We ran DFT (r2SCAN) on Tl2GeS (I-42d) and found that its frequency of the lowest Γ-point optical mode (negative values denote imaginary frequencies) is 26.52 cm-1. When MgCd4O5 (I-4, tetragonal) (-2.25% uniaxial strain along [001]) is calculated with r2SCAN+D4, the calculated smallest direct gap is 0.689 eV. We ran PET-MAD-S 1.6 (machine-learned potential) on alpha-gallium nitride (+6.75% shear strain between [1-100] and [11-20]) and found that its strain energy per atom is 17.81 meV atom⁻¹ and its shear component of the stress tensor is 7.517 GPa. When MgBe2ZnS4 (P-42m, tetragonal) (+2% biaxial strain in the (001) plane, other dimensions held) is calculated with SevenNet-0 (machine-learned potential), the frequency of the lowest Γ-point optical mode (negative values denote imaginary frequencies) is 112.6 cm-1. When TlInBi2S4 (R-3m, rhombohedral) (1 + 1 superlattice) is calculated with hybrid DFT (HSE06), the average volume per atom is 26.9 Å³ per atom. When Ag3Cu2 (C2/m, monoclinic) is calculated with PET-OMAD-S (machine-learned potential), the average volume per atom is 14.6 Å³ per atom. We ran SCAN on ScAlTa2O8 (P2/m, monoclinic) (remark: doubtful: it includes the strain energy of another functional's geometry) and found that its ΔHf is -3.32 eV atom⁻¹. We ran DFT (r2SCAN) on wurtzite beryllium oxide (P63mc, hexagonal) (+1% uniaxial strain along [1-100]) and found that its average volume per atom is 6.9 Å³ per atom. In experiments on unstrained BeO (P63mc), the volume is 6.90 Å³/atom (diffraction). We ran LAK on RuPt3Ni2 (P3m1, trigonal) and found that its calculated E_gap is 0.00 eV. We ran MACE-MPA-0 (machine-learned potential) on NaAlHfO4 (I-4, tetragonal) and found that its C44 is 26.62 GPa, its isotropic Poisson ratio (VRH) is 0.275, its longitudinal wave velocity of the polycrystalline aggregate is 4.204 km s⁻¹, its transverse wave speed cT in a polycrystalline solid is 2.341 km s⁻¹ and its θD from the mean sound velocity is 303.4 K. When SrAcAlO4 (I4mm) is calculated with SevenNet-0+D3(BJ) (machine-learned potential) (remark: without LO-TO splitting), the maximum zone-center phonon frequency (no LO-TO splitting) is 631 cm-1. We ran DFT (r2SCAN) on SrMn2Bi2 (I4/mmm, tetragonal) (at 0.5 GPa) and found that its average volume per atom is 28.0 Å³ per atom. We ran DFT (PBEsol) on RbLiZnTe2 (P3m1, trigonal) and found that its average volume per atom is 29.9 Å³ per atom. We ran hybrid DFT (HSE06) on Mg4HgSeTe4 (Imm2, orthorhombic) and found that its ΔHf is -0.92 eV atom⁻¹. We ran BLYP on TiIrMgAl (F-43m, cubic) and found that its ΔHf is -0.71 eV atom⁻¹. We ran hybrid DFT (HSE06) on Cs2Li4Br3Cl3 (I222, orthorhombic) and found that its ΔHf is -1.88 eV atom⁻¹. When BiGaO3 (Pmc21) is calculated with DFT (r2SCAN), the direction-averaged hole mass mh (harmonic mean) is 1.080 m0. We ran rVV10 on VO2At (Cmcm, orthorhombic) and found that its crystal density is 5.967 g/cm^3, its nearest-neighbor distance averaged over all atoms is 2.167 Å, its lattice parameter a is 3.224 Å, its length of lattice vector b is 26.13 Å, its c is 3.870 Å and its mean bond length between the V site and its 5 nearest neighbours is 1.880 Å. When YScIn2N4 (R3m, rhombohedral) (-3% uniaxial strain along [0001], other dimensions held) is calculated with DFT (PBEsol), the nearest-neighbor distance averaged over all atoms is 2.287 Å, the smallest first-neighbour distance of scandium is 2.229 Å and the longest Sc bond length in the first coordination shell is 2.288 Å. We ran DFT (PBEsol) on Cs3AgAuI (I4/mmm, tetragonal) (remark: doubtful) and found that its relative permittivity εr (electronic contribution, averaged over directions) is 5.562 and its n∞ (orientational average) is 2.358. We ran DFT (r2SCAN) on LaTiC (Pmmn, orthorhombic) and found that its ΔHf is -0.53 eV atom⁻¹. When ZrNiCuAl (F-43m, cubic) is calculated with WC, the density of states N(E) averaged over approximately EF ± 0.2 eV is 0.441 states/eV per atom and the mean carrier speed at the Fermi energy is 3.715 10⁵ m/s. When Pb2GaNbO6 (P4/mmm) is calculated with MACE-MPA-0 (machine-learned potential) (remark: without LO-TO splitting), the maximum zone-center phonon frequency (no LO-TO splitting) is 672 cm-1. We ran TM on Sc2InYN4 (Cmmm, orthorhombic) and found that its average volume per atom is 12.6 Å³ per atom.